Computed values

## alpha-MoB2 (space group #191), at 15 GPa
PET-OMAD-S (machine-learned potential) results
K_0: 336 GPa
measured: MoB2 (P6/mmm): bulk modulus = 317 GPa (powder, synchrotron XRD in a diamond anvil cell to 32.1 GPa)

## diamond cubic Sn
GGA-PBEsol results
K_0: 42 GPa
measured: bulk modulus = 43 GPa (diamond cubic (alpha))

## AlBP2 (space group #115)
GGA-PBEsol results
K_0: 116 GPa

## AlN, at 5 GPa
PET-OMAD-S (machine-learned potential) results
K_0: 217 GPa
measured: AlN (hexagonal, P63mc) at ambient pressure: bulk modulus = 207.9 GPa

## NaNCO (space group #160), +2.4% biaxial strain in the (0001) plane
GGA-PBEsol results
K_0: 23 GPa

## ScGaN2 (space group #166)
PET-OMAD-S (machine-learned potential) results
K_0: 219 GPa

## Al4PAs3 (space group #160)
GGA-PBEsol results
K_0: 76 GPa

## NaSbSe2 (space group R-3m)
GGA-PBEsol results
K_0: 39 GPa

## LuPd2Sn (space group #225)
PET-OMAD-S (machine-learned potential) results
K_0: 120 GPa

## LiBeSb (space group P4/nmm)
GGA-PBEsol results
K_0: 43 GPa

## LiAl (space group #227), on the lattice of LiZn
optB86b-vdW results
K_0: 73 GPa

## In2S3 (space group #9)
GGA-PBEsol results
K_0: 23 GPa
measured: In2S3 (I41/amd): bulk modulus = 57 GPa (powder, 300 K, synchrotron X-ray diffraction in a diamond anvil cell)

## CdCl2 (space group #58)
GGA-PBE results
K_0: 25 GPa

## zinc-blende ZnSe (space group F-43m)
Stillinger-Weber (force field) results
K_0: 63 GPa
measured: bulk modulus = 64.9 GPa (polycrystal, ultrasonic pulse-echo overlap)

## zinc-blende ZnS (space group F-43m), at 2.5 GPa
GGA-PBEsol results
K_0: 91 GPa
measured: ZnS (sphalerite, F-43m) at ambient pressure: bulk modulus = 75.2 GPa (adiabatic)

## SrCaGa8 (space group #65)
GGA-PBEsol results
K_0: 59 GPa

## rock-salt BaS, +1% biaxial strain in the (001) plane
GGA-PBEsol results
K_0: 43 GPa
measured: unstrained BaS (Fm-3m): bulk modulus = 55.1 GPa (diamond-anvil powder XRD)

## NaCl-type BaSe
LDA results
K_0: 44 GPa
measured: bulk modulus = 43 GPa (high-pressure x-ray diffraction)

## wurtzite MgSe (space group #186)
GGA-PBEsol results
K_0: 48 GPa
measured: MgSe (Fm-3m): bulk modulus = 62.8 GPa (powder, energy-dispersive X-ray diffraction under pressure)

## Cs4ICl3 (space group Im-3m)
LDA results
K_0: 21 GPa

## GeSi3 (space group P-4m2), +3.6% biaxial strain in the (110) plane
GGA-PBEsol results
K_0: 72 GPa

## GaInAs2 (space group #115)
GGA-PBEsol results
K_0: 61 GPa

## Ba4Te3S (space group #221)
GGA-PBEsol results
K_0: 34 GPa

## TaW2Mo (space group Pmmm)
PET-OMAD-S (machine-learned potential) results
K_0: 259 GPa

## Li8Se3S (space group #221)
PET-OMat-S (machine-learned potential) results
K_0: 33 GPa

## rock-salt NaF (space group #225)
GGA-PBEsol results
K_0: 50 GPa
measured: bulk modulus = 51.4 GPa (4.2 K)

## MgBe7 (space group P-6m2)
PET-OMAD-S (machine-learned potential) results
K_0: 94 GPa

## 3C-SiC (space group #216), +1.5% biaxial strain in the (110) plane
GGA-PBEsol results
K_0: 200 GPa
measured: unstrained SiC (β, F-43m): bulk modulus = 220 GPa

## WSiC2 (space group P3m1)
PET-OMAD-S (machine-learned potential) results
K_0: 226 GPa

## Na2HgO2 (space group #139), -1.5% biaxial strain in the (001) plane
GGA-PBEsol results
K_0: 53 GPa

## AgNi2Sn (space group #225)
PET-OMAD-S (machine-learned potential) results
K_0: 151 GPa

## NiOs3Al4 (space group #229)
PET-OMAD-S (machine-learned potential) results
K_0: 217 GPa